{"compound": "VHg", "space_group": "R-3m", "method": "DFT (PBEsol)", "remark": "not the ground state", "net spin moment [Bohr magnetons per atom]": 0.3}
{"compound": "SrPtPb", "space_group": "P-6m2", "method": "DFT (PBEsol)", "average volume per atom [Å³/atom]": 26}
{"compound": "IrNi3Ge2Si2", "space_group": "Pm", "method": "DFT (PBEsol)", "average volume per atom [Å³/atom]": 13}
{"compound": "ilmenite NiTiO3", "system": "ordered, space group R-3, 25% unlike pairs", "method": "mTASK", "net spin moment [Bohr magnetons per atom]": 0.4, "lab value": "NiTiO3 (R-3): saturation moment per atom = 0.446 μB (in a saturating field, 1.5 K, pulsed-field magnetisation)"}
{"compound": "HfFeIr2Co2Al2", "space_group": "P-4m2", "method": "DFT (PBEsol)", "ΔEf [eV atom⁻¹]": -0.6}
{"compound": "Mg2Zn3S2Se3", "space_group": "Imm2", "system": "-1% isotropic strain within the (010) plane", "method": "DD-r2SCANH+SOC", "computed minimum direct band gap [eV]": 3.582}
{"compound": "WMnAs", "space_group": "P4/nmm", "method": "DFT (PBEsol)", "remark": "not the ground state", "C44 [GPa]": 18.59, "maximum spin magnetic moment on a single atom [μ_B]": 2.811, "E_MCA (positive: easy axis, negative: easy plane) [meV atom⁻¹]": -0.514, "MCA energy density (+ easy axis, − easy plane) [MJ/m³]": -5.429, "mL (most magnetic element) [μ_B]": 0.074}
{"compound": "NaAg3HfO4", "space_group": "P-43m", "method": "SOGGA11", "average volume per atom [Å³/atom]": 22}
{"compound": "BaIrAlO6", "space_group": "P312", "method": "HSE06 hybrid DFT", "remark": "doubtful", "computed energy gap [eV]": 0.9}
{"compound": "In4NAs2Sb", "space_group": "R3m", "method": "MS-PBEl", "density of states within about 0.2 eV of the Fermi energy [states/eV per atom]": 0.110}
{"compound": "Ba4PbSeI2", "space_group": "P2/m", "method": "DFT (PBEsol)", "spectral reflectance at 589 nm [%]": 23.14, "refractive index n (λ = 589 nm)": 2.377, "k (589 nm)": 0.983, "refractive index n (λ = 193 nm)": 1.549, "k (193 nm)": 1.530}
{"compound": "Ca3Cd2Ge4", "space_group": "C2/m", "system": "on the lattice of Ca3In2Ge4", "method": "r2SCAN meta-GGA", "density of states within about 0.2 eV of the Fermi energy [states/eV per atom]": 0.314}
{"compound": "HoSb2O4Cl", "space_group": "P4/mmm", "method": "BLYP+U", "net spin moment [Bohr magnetons per atom]": 0.5}
{"compound": "Sn4Ge5Si5", "space_group": "R3m", "system": "+1% biaxial strain in the (0001) plane", "method": "PET-OMat-S (machine-learned potential)", "average volume per atom [Å³/atom]": 26}
{"compound": "AuZn5", "space_group": "F-43m", "method": "r2SCAN meta-GGA", "remark": "doubtful: two programs disagree under PBEsol", "refractive index n (λ = 193 nm)": 0.633}
{"compound": "InAl3S4", "space_group": "P6_3mc", "system": "ε_biax = +3% in the (0001) plane, all other strains zero", "method": "r2SCAN+D3(BJ)", "mean biaxial stress (tension positive) [GPa]": 3.805}
{"compound": "Ti4CrN4", "space_group": "I4/m", "method": "mBEEF", "net spin moment [Bohr magnetons per atom]": 0.1}
{"compound": "Cd8SeTe7", "space_group": "R3m", "method": "Stillinger-Weber (force field)", "compression modulus [GPa]": 44}
{"compound": "Pb3Sn2HgSe6", "space_group": "C2/m", "method": "WC", "density of states within about 0.4 eV of the Fermi energy [states/eV per atom]": 0.187}
{"compound": "TiRhCoCu", "space_group": "Pmmm", "method": "PBEsol+SOC", "net spin moment [Bohr magnetons per atom]": 0.2}
{"compound": "cubic antiperovskite Ca3GeO", "space_group": "Pm-3m", "method": "DFT (PBEsol)", "spectral reflectance at 589 nm [%]": 38.04, "refractive index n (λ = 589 nm)": 3.300, "k (589 nm)": 1.677, "refractive index n (λ = 193 nm)": 1.200, "k (193 nm)": 1.554}
{"compound": "AuInSe2", "space_group": "R-3m", "method": "vdW-DF2", "remark": "without LO-TO splitting", "highest phonon wavenumber at q = 0 (without LO–TO splitting) [cm⁻¹]": 210}
{"compound": "Nb3Ru6AlAg2", "space_group": "Immm", "method": "r2SCAN meta-GGA", "volumetric mass density [g/cc]": 10.35, "average distance from each atom to its closest neighbor [angstrom]": 2.630, "lattice parameter along the a axis [angstrom]": 4.384, "b-axis length [angstrom]": 6.256, "lattice parameter c [angstrom]": 13.19, "mean bond length between the Ag site and its 8 nearest neighbours [angstrom]": 2.746}
{"compound": "Ba2CaAs2", "space_group": "Cmc2_1", "method": "r2SCAN meta-GGA", "computed minimum direct band gap [eV]": 1.298}